We ran DFT-PBE on Ge<sub>3</sub>Si<sub>2</sub>C<sub>7</sub> (Cm, monoclinic) (-1.2% biaxial strain in the (100) plane) and found that its a is 18.49 angstrom, its lattice parameter b is 2.830 angstrom, its length of lattice vector c is 5.021 angstrom, its density is 4.562 g/cm^3, its mean nearest-neighbour (NN) spacing is 1.728 angstrom and its shortest Ge nearest-neighbour distance is 1.935 angstrom.

We ran PBE+D3(BJ) on alpha-PbO (P4/nmm, tetragonal) (-1% biaxial strain in the (001) plane) and found that its a is 3.991 angstrom, its length of lattice vector c is 5.047 angstrom, its density is 9.223 g/cm^3, its mean nearest-neighbour (NN) spacing is 2.329 angstrom, its shortest Pb nearest-neighbour distance is 2.329 angstrom and its maximum first-shell Pb–neighbour separation r<sub>max</sub> is 2.329 angstrom. In the lab, unstrained PbO (P4/nmm) shows a = 3.967, c = 4.994 Å (30 K, diffraction). In the lab, unstrained PbO (litharge (tetragonal), P4/nmm) shows a density of 9.3 g/cm³.

When Tl2O3 (R-3c) is calculated with DFT-PBE, the a is 5.861 angstrom, the length of lattice vector c is 15.19 angstrom, the density is 10.07 g/cm^3 and the mean nearest-neighbour (NN) spacing is 2.247 angstrom. Measurements on Tl2O3 (Ia-3) find a density of 10.11 g/cm³.

When SrCaV<sub>4</sub>O<sub>8</sub> (Imm2, orthorhombic) is calculated with PBE+U, the a is 8.172 angstrom, the lattice parameter b is 9.757 angstrom and the length of lattice vector c is 5.202 angstrom.

We ran rev-vdW-DF2 on WGeSiO<sub>6</sub> (P2, monoclinic) (+1.6% biaxial strain in the (010) plane) and found that its a is 5.471 angstrom, its lattice parameter b is 4.896 angstrom, its length of lattice vector c is 5.905 angstrom, its density is 4.114 g/cm^3, its mean nearest-neighbour (NN) spacing is 1.696 angstrom and its shortest Si nearest-neighbour distance is 1.598 angstrom.

We ran DFT-PBE on CuFeP (P-62m, hexagonal) and found that its a is 6.004 angstrom, its length of lattice vector c is 3.457 angstrom, its density is 6.940 g/cm^3, its mean nearest-neighbour (NN) spacing is 2.304 angstrom, its shortest P nearest-neighbour distance is 2.255 angstrom and its maximum first-shell P–neighbour separation r<sub>max</sub> is 2.526 angstrom.

When HfZrO4 (I41/a) (+2% biaxial strain in the (001) plane) is calculated with DFT-r2SCAN, the a is 5.167 angstrom, the length of lattice vector c is 10.32 angstrom, the density is 8.040 g/cm^3, the mean nearest-neighbour (NN) spacing is 2.068 angstrom, the shortest Hf nearest-neighbour distance is 2.060 angstrom and the maximum first-shell Hf–neighbour separation r<sub>max</sub> is 2.060 angstrom.

When SiO<sub>2</sub> (P3<sub>1</sub>21, trigonal) is calculated with DFT (LDA), the a is 4.877 angstrom, the length of lattice vector c is 5.382 angstrom, the density is 2.700 g/cm^3 and the mean nearest-neighbour (NN) spacing is 1.613 angstrom. In the lab, it shows a = 4.913, c = 5.405 Å (quartz, 298 K) and a density of 2.65 g/cm³ (α-quartz (low quartz)).

When Zn<sub>4</sub>SeTe<sub>3</sub> (R3m, rhombohedral) (-0.75% uniaxial strain along [0001]) is calculated with DFT-PBE, the a is 4.306 angstrom, the length of lattice vector c is 41.72 angstrom, the density is 5.379 g/cm^3, the mean nearest-neighbour (NN) spacing is 2.598 angstrom, the shortest Zn nearest-neighbour distance is 2.479 angstrom and the maximum first-shell Zn–neighbour separation r<sub>max</sub> is 2.666 angstrom.

When WMo<sub>3</sub>Te<sub>8</sub> (P-6m2, hexagonal) is calculated with rev-vdW-DF2, the a is 3.534 angstrom, the length of lattice vector c is 28.15 angstrom, the density is 8.139 g/cm^3, the mean nearest-neighbour (NN) spacing is 2.733 angstrom, the shortest W nearest-neighbour distance is 2.737 angstrom and the maximum first-shell W–neighbour separation r<sub>max</sub> is 2.737 angstrom.

We ran DFT-r2SCAN on Ta3W3N4 (P4mm) and found that its a is 3.030 angstrom, its length of lattice vector c is 12.73 angstrom, its density is 16.34 g/cm^3, its mean nearest-neighbour (NN) spacing is 2.188 angstrom, its shortest N nearest-neighbour distance is 2.171 angstrom and its maximum first-shell N–neighbour separation r<sub>max</sub> is 2.293 angstrom.

We ran DFT-PBEsol on Nb<sub>5</sub>Si<sub>3</sub> (I4/mcm, tetragonal) (+2% biaxial strain in the (001) plane) and found that its a is 6.676 angstrom, its length of lattice vector c is 11.64 angstrom, its density is 7.027 g/cm^3, its mean nearest-neighbour (NN) spacing is 2.581 angstrom, its shortest Nb nearest-neighbour distance is 2.596 angstrom and its maximum first-shell Nb–neighbour separation r<sub>max</sub> is 3.231 angstrom. Measurements on unstrained Nb5Si3 (α, I4/mcm) find a density of 7.13 g/cm³ (X-ray). Measurements on unstrained Nb5Si3 (α, tetragonal, I4/mcm) find a = 6.57 Å.

When MoSn4S10 (P-3m1) (at 2 GPa) is calculated with rVV10, the a is 3.635 angstrom, the length of lattice vector c is 28.14 angstrom, the density is 4.597 g/cm^3, the mean nearest-neighbour (NN) spacing is 2.572 angstrom, the shortest Sn nearest-neighbour distance is 2.588 angstrom and the maximum first-shell Sn–neighbour separation r<sub>max</sub> is 2.588 angstrom.

We ran DFT-PBEsol on MgInSe2I (P2/m) and found that its a is 4.514 angstrom, its lattice parameter b is 3.921 angstrom, its length of lattice vector c is 8.159 angstrom, its density is 4.970 g/cm^3, its mean nearest-neighbour (NN) spacing is 2.681 angstrom and its angle between the a and c axes of the conventional cell is 101.2 deg.

When Sn<sub>2</sub>GeSi (Pmm2, orthorhombic) (+1.5% biaxial strain in the (100) plane) is calculated with DFT-r2SCAN, the a is 4.209 angstrom, the lattice parameter b is 4.359 angstrom, the length of lattice vector c is 6.207 angstrom, the density is 4.931 g/cm^3, the mean nearest-neighbour (NN) spacing is 2.576 angstrom and the shortest Ge nearest-neighbour distance is 2.496 angstrom.

When Ga4Se3S (R3m) is calculated with PBE+D3(BJ), the a is 3.729 angstrom, the length of lattice vector c is 47.10 angstrom, the density is 4.813 g/cm^3, the mean nearest-neighbour (NN) spacing is 2.436 angstrom, the shortest Se nearest-neighbour distance is 2.463 angstrom and the maximum first-shell Se–neighbour separation r<sub>max</sub> is 2.464 angstrom.